First-principles data

With PET-OMat-S (machine-learned potential), we obtain for BiPb6Ca3Sb2 (#12) a bulk elastic modulus of 34 GPa.
With SevenNet-l3i5 (machine-learned potential), we obtain for Sc3PS2 (Immm) an average volume per atom of 18.3 Å³/atom.
Calculations on HfNbInC (P-3m1) with r2SCAN yield a 300 K lattice-scattering resistivity in the basal plane of 29.42 micro-ohm cm, a phonon-limited resistivity along the c axis at room temperature of 65.58 micro-ohm cm, an electron-phonon coupling constant λ of 0.233 and an electron mean free path at room temperature of 11.21 nm.
Measurements on Ga2Te5 (I4/m) find a smallest direct gap of 1.36 eV (film, optical absorption corrected for scattering). With DD-r2SCANH+SOC, we obtain for Ga2Te5 (I4/m) (-2.4% uniaxial strain along [001]) a calculated VBM–CBM gap of 1.58 eV.
Calculations on SnCdCu2Te4 (#121) with GW (G0W0 from r2SCAN) yield a calculated direct gap Eg,dir of 0.287 eV.
Calculations on TiCl2 (#160) with r2SCAN+D3(BJ) (remark: without LO-TO splitting) yield a highest-frequency Γ mode without LO–TO splitting of 401 cm⁻¹.
Calculations on Na2KP (#59) with PET-OMAD-S (machine-learned potential) yield a lowest Γ-point phonon frequency excluding acoustic modes (imaginary reported as negative) of 56.41 cm⁻¹.
Calculations on Al2TeSe (#5) with rMS-RPBEl yield a formation enthalpy of -0.24 eV/atom.